Within DFT (PBEsol), PdNi2Ge4 in R-3m (+1.5% biaxial strain in the (0001) plane) is found to have a volume per atom of 15 A^3/atom.
Within HSE06 hybrid DFT, IrB in P-6m2, no. 187 is found to have a volume per atom of 11 A^3/atom.
Au₂In₃Sb in R3m, no. 160 was studied in PET-OMAD-S (machine-learned potential), where its volume per atom equals 24 A^3/atom.
Within HSE12+SOC, Ca₆PtAg in Amm2, no. 38 (ε_[010] = +2.25%, uniaxial) is found to have a volume per atom of 33 A^3/atom.
Within DFT (PBEsol), HfMnPtRh in F-43m, no. 216 is found to have a volume per atom of 16 A^3/atom.
Within SevenNet-l3i5 (machine-learned potential), delafossite ScCuO2 in R-3m is found to have a volume per atom of 13 A^3/atom. Measurements on it find a volume of 12.75 Å³/atom (diffraction).
Within DFT (PBEsol), Co₂PdNi₃As₃ in Amm2, no. 38 is found to have a volume per atom of 12 A^3/atom.
Within DFT (PBEsol), Zr5In3 in Cmmm is found to have a volume per atom of 21 A^3/atom.
Within r2SCAN meta-GGA, Ga₃B₂Bi₅ in I-4m2, no. 119 is found to have a volume per atom of 27 A^3/atom.
half-Heusler TiIrAs (under 2 GPa pressure) was studied in vdW-DF-cx, where its volume per atom equals 17 A^3/atom.
LaY₃O₄F₄ in I4mm, no. 107 was studied in SevenNet-l3i5+D3(BJ) (machine-learned potential), where its volume per atom equals 14 A^3/atom.
Within GFN1-xTB (tight binding), B₄PAs₂Sb in Pmm2, no. 25 is found to have a volume per atom of 14 A^3/atom.
Within HSE06 hybrid DFT, Nb2Mo3 in R-3m is found to have a volume per atom of 16 A^3/atom.
Within PET-OMat-S (machine-learned potential), PdNiSn in P4/nmm, no. 129 is found to have a volume per atom of 16 A^3/atom.
Within DFT (PBEsol), YMoO₃ in Pnma, no. 62 (ε_[001] = -1.2%, uniaxial) (remark: not the ground state; doubtful) is found to have a volume per atom of 11 A^3/atom.
Cd₃Hg₂S₄Te in Imm2, no. 44 (+1.5% isotropic strain within the (100) plane) was studied in HISS+SOC, where its volume per atom equals 27 A^3/atom.
Mg2AuGaSe4 in I-42m (at 2 GPa) was studied in MN15, where its volume per atom equals 24 A^3/atom.
MgLa₃Y₂ in P4/mmm, no. 123 was studied in SevenNet-0 (machine-learned potential), where its volume per atom equals 34 A^3/atom.
Sr2CuZnO4 in P4/mmm was studied in DFT (PBEsol), where its volume per atom equals 16 A^3/atom.
Ag₂GaAlO₄ in Pnnm, no. 58 was studied in r2SCAN meta-GGA, where its volume per atom equals 11 A^3/atom.
Within DFT-LDA, MgGa₂Se₄ in Fd-3m, no. 227 is found to have a volume per atom of 23 A^3/atom.
SrCa₃Te₂S₂ in Cmmm, no. 65 (+0.75% isotropic strain within the (001) plane) was studied in DFT (PBEsol), where its volume per atom equals 28 A^3/atom.
W₂RuNi in P4/mmm, no. 123 was studied in HSE06 hybrid DFT, where its volume per atom equals 14 A^3/atom.
KZrPO₅ in C2/c, no. 15 was studied in DFT (PBEsol), where its volume per atom equals 14 A^3/atom.
Within rigid-ion Morse (force field), MgZnO₂ in Pmmn, no. 59 (+3% isotropic strain within the (100) plane) is found to have a volume per atom of 10 A^3/atom.
Within DFT (PBEsol), CuCdInS₃ in Cm, no. 8 is found to have a volume per atom of 22 A^3/atom.
Within SevenNet-l3i5 (machine-learned potential), Lu₃AgO₆ in P-1, no. 2 is found to have a volume per atom of 13 A^3/atom.
KLi₂As in R-3m, no. 166 was studied in MS2, where its volume per atom equals 23 A^3/atom.
Within EAM (force field), CoNiCuAl₂ in P3m1, no. 156 is found to have a volume per atom of 15 A^3/atom.
Within DFT (PBEsol), Ti₂NiB₂ in Cmmm, no. 65 is found to have a volume per atom of 10 A^3/atom.
Within optB86b-vdW, TiWAlC in P-3m1, no. 164 is found to have a volume per atom of 13 A^3/atom.
AgCdCl₃ in C2/m, no. 12 was studied in PBEsol+D3(BJ), where its volume per atom equals 23 A^3/atom.